Simulation summary

| Compound | Symmetry | measured | Functional | V/N [Å3/atom] |
|---|---|---|---|---|
| Sc2AsPO6 | R3m | - | HSE06 | 14.5 |
| MgCd3S3Se | Pmmm, No. 47 | - | HSE06 | 20.4 |
| Be2FeRuSi2 | Amm2, No. 38 | - | SevenNet-0 (machine-learned potential) | 10.8 |
| AlN | P42/mnm, No. 136 | AlN (P63mc): volume = 10.43 Å³/atom (diffraction) | r²SCAN+D3(BJ) | 10.7 |